DFT results

SnMo3Se8 [R-3] by DFT (PBEsol) => total magnetic moment per atom 0.20 μ_B/atom
AgCuSc<sub>2</sub>S<sub>4</sub> [I-42m, #121] by DFT (r2SCAN) => bulk modulus K 68 GPa
NbFeCoSi [F-43m, #216] by DFT (PBEsol) => enthalpy of formation -0.45 eV per atom
TaTi<sub>3</sub>CN [Imm2, #44] by HSEsol+SOC => calculated E<sub>gap</sub> 0.00 eV
tellurium dioxide [Fdd2, #43], ε<sub>biax</sub> = +1% in the (001) plane by PBE0 => calculated E<sub>g</sub>^dir 5.836 eV [measured: unstrained TeO2 (alpha-TeO2 (paratellurite), P41212): smallest direct gap = 3.79 eV (powder, diffuse reflectance spectroscopy)]
rock-salt zirconium carbide, ε<sub>biax</sub> = -1.5% in the (110) plane by MS2 => V/N 12.7 Å3/atom [measured: unstrained ZrC (Fm-3m): volume = 12.98 Å³/atom (298 K, diffraction)]
Ca<sub>2</sub>Mn<sub>4</sub>PbGe<sub>3</sub> [Amm2, #38], constrained to the Ba<sub>2</sub>Mn<sub>4</sub>PbGe<sub>3</sub> lattice by DFT (r2SCAN) (remark: doubtful: it relaxed to a cell whose proportions differ from the given one's by over 8%) => total magnetic moment per atom 1.62 μ_B/atom
SnGe<sub>3</sub>Si<sub>2</sub>N<sub>8</sub> [R3m, #160] by revPBE0+SOC => calculated E<sub>g</sub>^dir 4.097 eV
MnIr3 [P2/m] by r2SCAN+rVV10 => electronic DOS in a window of about ±0.4 eV centered on the Fermi energy 0.872 states/eV per atom, largest local magnetic moment (spin contribution) 3.696 Bohr magnetons
TiMo<sub>2</sub>GaC<sub>2</sub> [P6<sub>3</sub>/mmc, #194] by hybrid DFT (HSE06) => V/N 11.8 Å3/atom
LuInO3 [P21/m] by WC => calculated E<sub>g</sub>^dir 2.194 eV
LiFeTi<sub>2</sub>O<sub>6</sub> [R3, #146] by DFT (PBEsol) (remark: not the ground state) => total magnetic moment per atom 0.50 μ_B/atom
In<sub>2</sub>BC<sub>2</sub> [I4/mmm, #139] by PET-OMat-S (machine-learned potential) (remark: without LO-TO splitting) => highest optical phonon frequency at Γ 1447 cm⁻¹
Sn<sub>3</sub>S<sub>2</sub>Se<sub>4</sub> [Cm, #8] by vdW-DF-C09 (remark: doubtful) => CBM effective mass 0.35 m_0
Hf4AuSiC2 [P-6m2] by PET-MAD-S 1.6 (machine-learned potential) => lowest Γ-point phonon frequency excluding acoustic modes (imaginary reported as negative) 50.33 cm⁻¹
LuRu<sub>3</sub>B [Pm-3m, #221] by MS2 => V/N 14.1 Å3/atom
Si<sub>2</sub>CGe [Fmm2, #42], ε_[001] = -1.6%, uniaxial by DFT (PBEsol) => calculated E<sub>gap</sub> 0.00 eV
HfTiNiW<sub>3</sub> [R3m, #160] by PET-OMat-S (machine-learned potential) => V/N 16.8 Å3/atom
silicon-III, ε<sub>biax</sub> = -2% in the (001) plane by DFT (PBEsol) => strain energy 8.822 meV atom⁻¹, mean in-plane stress σ<sub>∥</sub> (positive = tensile) -4.043 GPa
calcium hexafluorotitanate [Fm-3m, #225], ε_[110] = +1%, uniaxial by DFT (r2SCAN) => relative permittivity ε<sub>r</sub> (electronic contribution, averaged over directions) 2.048, polarization-averaged long-wavelength refractive index 1.431
LaPtI [P-3m1, #164], ε<sub>biax</sub> = +0.75% in the (0001) plane by MACE-MPA-0+D3(BJ) (machine-learned potential) (remark: without LO-TO splitting) => highest optical phonon frequency at Γ 159 cm⁻¹
TiW<sub>3</sub>CN<sub>3</sub> [Pmm2, #25] by hybrid DFT (HSE06) => electronic DOS in a window of about ±0.2 eV centered on the Fermi energy 0.224 states/eV per atom
YScCu<sub>2</sub>Ga<sub>2</sub> [P-3m1, #164], P = 3 GPa by PET-OMAD-S (machine-learned potential) => lowest Γ-point phonon frequency excluding acoustic modes (imaginary reported as negative) 71.07 cm⁻¹
NaZr<sub>2</sub>PTe<sub>2</sub> [R-3m, #166] by hybrid DFT (HSE06) => lowest Γ-point phonon frequency excluding acoustic modes (imaginary reported as negative) 78.82 cm⁻¹
Ga<sub>2</sub>Al<sub>5</sub>P<sub>4</sub>As<sub>3</sub> [R3m, #160] by DFT (r2SCAN) => harmonic mean of the directional hole effective masses 0.303 m_0
In<sub>3</sub>GaS<sub>4</sub>Te<sub>2</sub> [Cm, #8] by DFT (r2SCAN) (remark: without LO-TO splitting) => highest optical phonon frequency at Γ 382 cm⁻¹
In<sub>2</sub>Ga<sub>3</sub>As<sub>3</sub>Sb<sub>2</sub> [R3m, #160] by PBEsol+D3(BJ) => V/N 26.4 Å3/atom
SrMgAuSiGe [C222<sub>1</sub>, #20] by PET-OMat-S (machine-learned potential) => bulk modulus K 63 GPa
YScAl<sub>2</sub>N<sub>4</sub> [P2/m, #10] by DFT (r2SCAN) => minimum distance from N to its nearest neighbors 2.090 Å, longest center-to-vertex distance in the N coordination polyhedron 2.310 Å
Pb<sub>3</sub>CdTe<sub>4</sub> [Pmmm, #47], ε<sub>biax</sub> = -2% in the (001) plane by HISS+SOC => calculated E<sub>gap</sub> 0.00 eV
AgIn<sub>2</sub>PSe<sub>2</sub> [I-4m2, #119], ε<sub>biax</sub> = +0.5% in the (001) plane by optPBE-vdW => V/N 28.6 Å3/atom
Y<sub>2</sub>OS<sub>2</sub> [Cmc2<sub>1</sub>, #36] by rVV10 => V/N 19.9 Å3/atom [measured: Y2OS2 (P21/c): volume = 19.20 Å³/atom (293 K, diffraction)]